Simulation summary

- CdZn₄SeTe₄ [Imm2, orthorhombic]: MACE-MPA-0 (machine-learned potential) polycrystalline shear modulus in the Voigt-Reuss-Hill approximation 19.51 GPa, Young's modulus (Voigt–Reuss–Hill average) 51.11 GPa, Hill-averaged Poisson ratio 0.310, v_L (polycrystal) 3.630 km/s, polycrystalline transverse sound velocity 1.905 km/s, Debye temperature from elastic constants 204.7 K
- Sr₂CuSi [R3m, rhombohedral], same cell size and shape as Sr₂CuGa: HISS calculated band gap 0.00 eV
- SrAgPO₄ [Cmcm, orthorhombic]: WC harmonic mean of the directional hole effective masses 1.427 m_0
- Cd₂AsI [I-42d, tetragonal], same cell size and shape as Cd₂AsBr: rev-vdW-DF2 calculated minimum direct band gap 0.618 eV
- Si₇C [P-4m2, tetragonal], -0.8% (110) biaxial strain: GFN1-xTB (tight binding) cell volume per atom 18.7 Å3/atom
- ZrNbMo₂Ge₂ [P4mm, tetragonal]: HSEsol (remark: without LO-TO splitting) highest Γ-point phonon frequency 281 cm^-1
- delafossite AgInO₂ [R-3m, rhombohedral], uniaxial strain ∥ [11-20]: -1%: DSH calculated minimum direct band gap 3.285 eV; vs experiment: unstrained AgInO2 (3-layer polytype, R-3m): smallest direct gap = 3.0 eV (powder, diffuse reflectance)
- Al5N2P3 [R3m], -2.4% uniaxial strain along [11-20]: DFT (r2SCAN) energy relative to the unstrained structure 4.644 meV/atom, applied uniaxial stress (σ > 0 for tension) -3.913 GPa